Simulation summary

1. Fe3Pt2Pd (P4/mmm): DFT-r2SCAN theoretical band gap 0.0 eV
2. hexagonal OSr (P63mc): r2SCAN+D3(BJ)-ATM (remark: without LO-TO splitting) top optical phonon 453 cm-1; vs lab value: OSr (Fm-3m): highest zone-centre phonon 224.2 cm⁻¹ (TO mode)
3. hexagonal HgSnYb (P63mc), +1% (0001) biaxial strain: DFT-r2SCAN lowest optical phonon at the zone centre (negative if imaginary) 50.27 cm⁻¹
4. tetragonal HfSnTiZr (P4mm): DFT-r2SCAN resistivity times mean free path, ρλ (in the basal plane) 10.13 10⁻¹⁶ Ω m², resistivity times mean free path, ρλ (along c) 18.64 10⁻¹⁶ Ω m²